Calculated properties

| Crystal | Space group | Case | Functional | Remark | Result | measured |
|---|---|---|---|---|---|---|
| CdB₂ZrO₆ | R-3 | - | GGA-PBEsol | - | conduction-band effective mass 0.65 m_0 | - |
| ZrMoS₄ | Cm | - | PBE+D3(BJ) | - | volume per atom 18.8 Å³/atom | - |
| KLaHfZrO6 | F-43m | - | GGA-PBE | doubtful | direction-averaged hole mass mh (harmonic mean) 1.310 m_0 | - |
| alpha-quartz SiO₂ | P3₂21 | -0.8% (0001) biaxial strain | PET-OMat-S+D3(BJ) (machine-learned potential) | - | volume per atom 12.5 Å³/atom | unstrained SiO2 (P3221): volume = 12.56 Å³/atom (298 K, diffraction) |
| Cs₄BiTaF₁₂ | P-3m1 | -2% uniaxial strain parallel to [1-100] | GGA-PBE | - | calculated band gap 2.76 eV | - |
| Pd₂Au | Cmcm | P = 4 GPa | GGA-PBEsol | - | a-axis length 3.907 Å; cell length b 11.79 Å; c lattice constant 3.915 Å; mass per unit volume 15.10 g/cm3; mean nearest-neighbour (NN) spacing 2.757 Å; minimum first-shell distance around Au 2.754 Å | - |
| Si₂GeN₄ | P2₁/m | - | GGA-PBE | - | direction-averaged hole mass mh (harmonic mean) 1.153 m_0 | - |
| SnGeSi₂O₈ | Imm2 | - | MACE-MPA-0 (machine-learned potential) | - | Voigt–Reuss–Hill shear modulus 128.3 GPa; Hill-averaged Young's modulus 324.6 GPa; Hill-averaged Poisson ratio 0.265; longitudinal sound velocity vl (polycrystalline) 8.603 km s⁻¹; polycrystalline shear wave velocity 4.867 km s⁻¹; Debye temperature (elastic) 758.5 K | - |
| Fe3Co2 | I4/mmm | +2.25% biaxial strain in the (001) plane | MEAM (force field) | - | strain energy Es 6.841 meV atom⁻¹; average in-plane stress (σxx + σyy)/2 (tensile > 0) 4.234 GPa | - |
| RuFe₂Ni | P4/mmm | - | GGA-PBE | - | magnetic moment 1.70 μB per atom | - |
| CsCl-type PdAl | - | +1% (110) biaxial strain | GGA-PBE | - | lowest Γ-point phonon frequency excluding acoustic modes (imaginary reported as negative) 204.3 cm-1 | - |
| cinnabar-type HgTe | - | - | GGA-PBE | without LO-TO splitting | ω_max(Γ) 168 cm-1 | HgTe (zinc blende, F-43m): highest zone-centre phonon = 116 cm⁻¹ (film, 1.5 K, resonant Raman scattering) |
| ordered Ga₀.₅Al₀.₅N | P3m1 | +0.5% (0001) biaxial strain | GGA-PBEsol | - | calculated band gap 2.79 eV | - |
| orthorhombic SiS₂ | Ibam | - | HSE | - | calculated band gap 3.72 eV | - |
| Co4GeSi3 | R3 | -0.5% biaxial strain in the (0001) plane | GFN1-xTB (tight binding) | - | strain energy Es 0.448 meV atom⁻¹; average in-plane stress (σxx + σyy)/2 (tensile > 0) -1.306 GPa | - |
| MgAl₂O₄ | Imma | - | rigid-ion Morse (force field) | - | volume per atom 9.1 Å³/atom | MgAl2O4 (Fd-3m): volume = 9.42 Å³/atom (diffraction) |